First-principles data

We ran vdW-DF-cx on scheelite-type lead molybdate and found that its elastic stiffness constant C33 is 95.4 GPa, its elastic stiffness constant C44 is 26.7 GPa and its elastic stiffness constant C66 is 41.5 GPa. In experiments on PbMoO4 (I41/a), the C33 is 95.2 GPa (experiment of Gabrielyan 1975), the C44 is 26.4 GPa (single crystal, 293 K) and the C66 is 33.7 GPa (wulfenite, 298 K).

We ran HSEsol on zircon-type ScPO4 (I41/amd) (remark: without LO-TO splitting) and found that its highest phonon wavenumber at q = 0 (without LO–TO splitting) is 1116 cm^-1.

When chalcopyrite ZnSnAs2 (I-42d) is calculated with HSE06, the calculated bandgap energy is 0.7 eV. In the lab, it shows a band gap of 0.73 eV.

When La5Ge3 (P63/mcm) is calculated with HSEsol, the m_spin(La) is 0.13 μB.

We ran revPBE on CaPtO3 (Cmcm) and found that its isotropic modulus of rigidity is 64.6 GPa, its E (polycrystalline average) is 167 GPa, its effective isotropic Poisson ratio is 0.293, its elastic stiffness constant C11 is 309 GPa, its elastic stiffness constant C12 is 73.7 GPa and its elastic stiffness constant C13 is 46.3 GPa.

We ran B3LYP on zircon (ZrSiO4) and found that its calculated Eg^dir is 6.88 eV.

When smithsonite (zinc carbonate) is calculated with BEEF-vdW, the isotropic modulus of rigidity is 45.6 GPa, the E (polycrystalline average) is 120 GPa, the effective isotropic Poisson ratio is 0.311, the elastic stiffness constant C11 is 211 GPa, the elastic stiffness constant C12 is 96.3 GPa and the elastic stiffness constant C13 is 59.3 GPa.

When Fe3Al2Si4 (Cmcm) is calculated with LAK, the mean atomic volume is 13 A^3/atom. In the lab, it shows a volume of 12.81 Å³/atom (293 K, diffraction).

We ran BEEF-vdW on FeB-type YNi (Pnma) and found that its mean atomic volume is 20 A^3/atom. In experiments on it, the volume is 20.34 Å³/atom (diffraction).

When SrMgSnSe4 (Fdd2) is calculated with r²SCANh, the calculated bandgap energy is 3.0 eV. As measured, SrMgSnSe4 (orthorhombic) has a band gap of 1.8 eV.

We ran r2SCAN on BeAlSiO4(OH) (P21/c) and found that its high-frequency dielectric constant is 2.73.

We ran MACE-MPA-0 (a learned potential that was trained on PBE), at its own relaxed structure and not DFT's on C14 HfMn2 and found that its E_f is -0.3 eV/atom. Measurements on it find a formation enthalpy of -61 kJ/mol (give or take 0.021, by direct synthesis calorimetry).

We ran r²SCANh on SnGeS3 (P21/c) and found that its a-axis length is 7.547 Å, its b-axis lattice constant is 10.834 Å, its c-axis lattice parameter is 6.832 Å and its angle β between lattice vectors a and c is 106.21 degrees. In experiments on SnGeS3 (P21/c), b = 10.22, c = 6.873 Å (on the paper's own axes).

We ran r2SCAN on Na2ZnGe2Se6 (I4/mcm) and found that its a-axis length is 7.872 Å and its c-axis lattice parameter is 18.874 Å. As measured, it has a = 7.757, c = 18.734 Å (293 K, diffraction).

We ran PBEsol on Tl4CdI6 (P4/mnc) and found that its a-axis length is 9.001 Å and its c-axis lattice parameter is 9.605 Å. In the lab, Tl4CdI6 (P4/mnc) shows a = 9.231, c = 9.595 Å (293 K, diffraction).

We ran r²SCANh on YNi2B2C (I4/mmm) and found that its a-axis length is 3.528 Å and its c-axis lattice parameter is 10.261 Å. Measurements on YNi2B2C (I4/mmm) find a = 3.53, c = 10.57 Å (body-centered tetragonal, single crystal, x-ray diffraction).

We ran LDA on CeOs4P12 (Im-3) and found that its elastic stiffness constant C33 is 375 GPa, its elastic stiffness constant C44 is 124 GPa and its elastic stiffness constant C66 is 124 GPa.

We ran r²SCAN, Reuss's bound, as under hydrostatic pressure on CeRhAs (Pnma) and found that its bulk modulus is 94 GPa. When it is measured, the bulk modulus is 70 GPa (250 K, synchrotron powder XRD in a diamond anvil cell to 2.5 GPa).

We ran vdW-DF-cx on rock salt potassium bromide (Fm-3m) and found that its elastic stiffness constant C33 is 36.5 GPa, its elastic stiffness constant C44 is 4.7 GPa and its elastic stiffness constant C66 is 4.7 GPa. Experimentally, it has a C44 of 5 GPa (NaCl type, single crystal).

When Heusler Pd2MnSn is calculated with B3LYP, the a-axis length is 6.529 Å. Experiment gives it a = 6.383 Å (polycrystal, X-ray diffraction).

When Mg10Si3O14(OH)4 (Pnn2) is calculated with optB86b-vdW, the elastic stiffness constant C33 is 272 GPa, the elastic stiffness constant C44 is 87.1 GPa and the elastic stiffness constant C66 is 86.5 GPa.

When CsDyZnTe3 (Cmcm) is calculated with PBE, the E_f is -1.1 eV/atom.

When B4C (Cm) is calculated with LDA, the E_f is -0.1 eV/atom. In experiments on B4C (R-3m), the formation enthalpy is -17.1 kcal/mol (298 K).

When ZrAu2 (I4/mmm) is calculated with r2SCAN, the m_spin(Zr) is 0.18 μB.